spinel CdCr2Se4 in Fd-3m by revPBE+D3 (remark: D3 may have made this false) → static dielectric constant 14.6; vs experiment: static permittivity 14.2 (spinel, 295 K)
γ-CuBr in F-43m by r²SCAN+D3 → static dielectric constant 7.0; vs experiment: static permittivity 8 (ZnS type)
α-NbO2 in I41/a by RPBE → static dielectric constant 34.9; vs experiment: static permittivity 17.5 (low-temperature tetragonal, along c, 298 K, IR reflectance oscillator fit)
CaNb2O6 in Pbcn by r²SCAN0 → static dielectric constant 17.5; vs experiment: static permittivity 22.8 (298 K, component 11, at 5-500 kHz)
layered perovskite Sr2Nb2O7 in Cmc21 by r2SCAN (remark: with the DFT code's ε∞) → static dielectric constant 47.7; vs experiment: static permittivity 42 (at 100 kHz)
calcite CaCO3 in R-3c by PBE+D3 → static dielectric constant 8.7; vs experiment: static permittivity 8 (calcite)
rock-salt AgBr by LDA → static dielectric constant 13.0; vs experiment: static permittivity 12.5 (295 K)
MgTe2O5 in Pbcn by BLYP → static dielectric constant 15.9; vs experiment: static permittivity 10.5 (ceramic, at 5.3 GHz)
cubic spinel CdCr2O4 by r²SCAN, with HSE06's ε∞ → static dielectric constant 10.0
CaTa4O11 in P6322 by BLYP → static dielectric constant 51.3; vs experiment: static permittivity 52.3 (along c, LCR meter)
monoclinic double perovskite Sr2InNbO6 by RPBE → static dielectric constant 34.1; vs experiment: Sr2InNbO6 (phase not stated): static permittivity 26 (ceramic, microwave frequency)
scheelite-type PbWO4 in I41/a by HSE06+D3 (remark: D3 may have made this false) → static dielectric constant 22.1; vs experiment: static permittivity 21.4 (ceramic, microwave frequency)
scheelite-type BaMoO4 by PBE → static dielectric constant 10.7; vs experiment: static permittivity 9.3 (ceramic, microwave frequency)
tetragonal KN3 in I4/mcm by revPBE+D3 → static dielectric constant 5.6; vs experiment: static permittivity 6.9
monoclinic GaTe in C2/m by r²SCAN0 → static dielectric constant 8.8; vs experiment: static permittivity 10.6 (in the basal plane)
ErFeO3 in Pnma by PBE+U → static dielectric constant 29.0
cubic perovskite LiBaF3 by HSE06+D3 → static dielectric constant 12.9; vs experiment: static permittivity 11.71 (cubic)
thenardite (Na2SO4) by BLYP → static dielectric constant 6.3; vs experiment: static permittivity 7.9 (298 K)
B1 CaSe by PBE0 → static dielectric constant 11.0; vs experiment: static permittivity 7.8
PbCuAsS3 in Pmn21 by revPBE+D3 → static dielectric constant 22.1; vs experiment: static permittivity 40 (seligmannite, 295 K, at 2 GHz)
double perovskite Ca2InNbO6 by r²SCAN+rVV10 → static dielectric constant 25.3; vs experiment: Ca(In0.5Nb0.5)O3 (alloy, perovskite): static permittivity 30 (ceramic, microwave frequency)
cubic NaClO3 by HSE06+D3 → static dielectric constant 5.0; vs experiment: static permittivity 5.28
LiI in Fm-3m by LDA → static dielectric constant 13.3; vs experiment: static permittivity 16.85
CaSnSiO5 in C2/c by revPBE → static dielectric constant 18.1; vs experiment: static permittivity 11.4 (polycrystal, microwave dielectric measurement)